Calculated properties

- Mn<sub>2</sub>Fe<sub>7</sub> (space group P-3m1, trigonal): r²SCAN volume 12.5 Å³ per atom
- osarsite (OsAsS): derived from DFT (r2SCAN) band gap of the r2SCAN run from which G0W0 starts 1.27 eV
- CdAsP (space group I2<sub>1</sub>2<sub>1</sub>2<sub>1</sub>, orthorhombic): an optimally tuned hybrid (PBE-based) tuned share of exact exchange at short range 23.3 %, spread of the Wannier function that it's tuned on 4.31 Å²
- BaMn<sub>2</sub>Fe<sub>4</sub>O<sub>11</sub> (space group Cc, monoclinic): r2SCAN+U magnetic moment 0.33 μB per atom
- high-temperature hexagonal BaAl<sub>2</sub>O<sub>4</sub>: r²SCAN magnetic moment 0.00 μB per atom
- BaMgH<sub>4</sub>(0 1 0) (space group Cmcm, orthorhombic): r²SCAN ionization energy 5.18 eV
- Sr<sub>3</sub>Ga<sub>4</sub>O<sub>9</sub> (space group P-1, triclinic): G0W0 with the Bethe-Salpeter equation (from r2SCAN) calculated optical gap by G0W0 and the Bethe-Salpeter equation 5.01 eV, energy of the lowest direct exciton by G0W0 and the Bethe-Salpeter equation 5.07 eV, calculated binding energy of the exciton that the optical gap counts 0.52 eV
- MnRh<sub>3</sub>(2 2 1) (space group Pm-3m, cubic): r²SCAN surface energy 2.24 J/m²
- Ti<sub>5</sub>SnSb<sub>2</sub> (space group I4/mcm, tetragonal): r²SCAN volume 18.7 Å³ per atom
- Mg<sub>2</sub>VF<sub>6</sub> (space group P4<sub>2</sub>/mnm, tetragonal): a test of r2SCAN+U's magnetic order (no splitting calculated) (remark: not an altermagnet) mean altermagnetic splitting in HSE06 0.000 eV
- NdGa<sub>3</sub>(BO<sub>3</sub>)<sub>4</sub> (space group R3, rhombohedral): r2SCAN+rVV10 formation energy -2.64 eV per atom
- MnFe<sub>7</sub>(1 1 0) (space group Fm-3m, cubic): r²SCAN surface energy 2.24 J/m²
- CuMnCl3 (space group C2/c): r2SCAN+U largest atomic moment 4.48 μB, magnetisation 0.00 T, lead of parallel spins over the best other order -1 meV per magnetic atom
- C15 HfW2 (space group Fd-3m): r²SCAN volume 18.2 Å³ per atom; vs measured: volume 18.23 Å³/atom (diffraction)
- Ta<sub>2</sub>Mn (space group I4/mmm, tetragonal): r²SCAN density 14.89 g/cm³, energy above competing phases 18 meV/atom, cohesive energy 6.45 eV/atom, states at Fermi level 0.35 per eV per atom
- Na3AlF6 (space group P21/c): AFQMC on the volume (with the RPA's size correction) volume by AFQMC 11.64 Å³ per atom, correction by AFQMC to the volume 3.5 %, bulk modulus by AFQMC 51 GPa; vs measured: volume 11.74 Å³/atom (diffraction)
- γ-Mg<sub>17</sub>Al<sub>12</sub>: r²SCAN density 2.15 g/cm³, energy above competing phases 2 meV/atom, cohesive energy 2.51 eV/atom, states at Fermi level 0.34 per eV per atom
- Rb<sub>2</sub>TeS<sub>4</sub> (space group C2, monoclinic): r2SCAN+rVV10 volume 33.2 Å³ per atom
- Ba<sub>2</sub>CdS<sub>3</sub> (space group Pnma, orthorhombic): G0W0 from r2SCAN calculated excess of the least direct gap over the band gap by G0W0, before the exciton 0.00 eV
- RbCaPS<sub>4</sub> (space group P2<sub>1</sub>/m, monoclinic): r²SCAN magnetic moment 0.00 μB per atom
- Sr<sub>2</sub>PtH<sub>6</sub> (space group Cmce, orthorhombic): HSE06 calculated least direct gap 2.11 eV
- Ca<sub>5</sub>Al<sub>2</sub> (space group Ibam, orthorhombic): r²SCAN shear modulus 19 GPa, Young's modulus 47 GPa
- colquiriite-type LiCaVF6 (space group P-31c): HSE06 (remark: the magnetic order is undecided) magnetic moment 0.22 μB per atom
- RhB (space group P-6m2, hexagonal): r²SCAN calculated band gap 0.00 eV
- La<sub>3</sub>MnFeS<sub>7</sub> (space group P6<sub>3</sub>, hexagonal): r²SCAN formation energy -1.89 eV per atom
- Pd<sub>4</sub>CuHg<sub>3</sub> (space group P4/mmm, tetragonal): r²SCAN formation energy -0.20 eV per atom
- HgZnTeS (space group R3m): r2SCAN+rVV10 volume 26.7 Å³ per atom
- NiAsO3 (space group P-31m): r2SCAN+U magnetic moment 0.00 μB per atom
- Rb<sub>2</sub>SrBe<sub>2</sub>H<sub>8</sub> (space group R-3m, rhombohedral): r²SCAN mean energy to give off all its H2 1.39 eV per molecule, mass that it can give off as H2 2.83 %
- Ti2SnC MAX phase (space group P63/mmc), (10-10) surface: r²SCAN surface energy 1.56 J/m²
- FeSiB (space group C2/m, monoclinic): r²SCAN density 5.25 g/cm³, energy above competing phases 58 meV/atom, cohesive energy 5.35 eV/atom, states at Fermi level 0.09 per eV per atom
- chalcopyrite MgSiAs2 (space group I-42d): HSE06 calculated band gap 1.78 eV; vs measured: optical gap 1.83 eV (at an unstated temperature)